DFT results

HSE06 hybrid DFT predicts that Ti3Al in Pmmn has a computed band gap E$_g$ of 0.00 eV. When Ti3Al (P63/mmc) is measured, the band gap is 0 eV (metallic, no gap).
HSE06 hybrid DFT gives Bi$_2$P$_2$TiZr$_3$ in P3m1 a computed band gap E$_g$ of 0.00 eV.
r2SCAN+D3(BJ) predicts that beta-gallium selenide (-0.75% [1-100] uniaxial strain) has a computed band gap E$_g$ of 1.51 eV. When unstrained GaSe (P63/mmc) is measured, the band gap is 2.01 eV (295 K, photoluminescence peak).
LDA (VWN) predicts that SiTe$_2$ (silicon ditelluride) in Ibam (remark: doubtful: the gap is so narrow that the bands may be crossed or inverted) has a computed band gap E$_g$ of 0.09 eV.